Simulation summary

DFT-PBEsol run on Ca4As2HBr in R-3m, lattice fixed to that of Sr4As2HBr finished: calculated smallest direct gap = 1.790 eV
HSE06+D3 run on alpha-krypton(II) fluoride in I4/mmm, P = 8 GPa finished: calculated smallest direct gap = 5.237 eV
GFN1-xTB (tight binding) run on TiO2 (titania) in Pna21, under uniaxial strain of +2% in the [010] direction, other dimensions fixed finished: calculated smallest direct gap = 3.123 eV [experimental value: unstrained TiO2 (anatase, I41/amd): smallest direct gap = 3.5 eV]
r2SCAN+D3(BJ)-ATM run on monoclinic copper germanium sulphide finished: calculated smallest direct gap = 0.480 eV [experimental value: band gap = 1.65 eV (powder, 295 K, quantum-efficiency edge)]
DFT (LDA) run on AtCl3 in Cmc21, +3.6% [100]/[001] shear strain finished: calculated smallest direct gap = 1.056 eV
DFT-r2SCAN run on In2GeTe in I-42d, (001)-plane biaxial strain: +0.8% finished: calculated smallest direct gap = 0.153 eV
MS-B86bl run on TiHfS4 in P-6m2 (remark: doubtful: the gap is so narrow that the bands may be crossed or inverted) finished: calculated smallest direct gap = 0.933 eV
DD-r2SCANH run on YGaF6 in Fm-3m finished: calculated smallest direct gap = 13.10 eV
DSH run on Ba2AlNbO6 in Fm-3m, -2.4% uniaxial strain along [111] finished: calculated smallest direct gap = 5.466 eV
HSE06+D3(BJ) run on BiAsSe3 in R3m, at 2 GPa finished: calculated smallest direct gap = 0.425 eV
QSGW run on Li2MgHgF6 in R3 finished: calculated smallest direct gap = 8.368 eV
DFT-HSE06 run on MgCdZn2O4 in I-4m2, +3% biaxial strain parallel to (001), zero out-of-plane strain finished: calculated smallest direct gap = 3.126 eV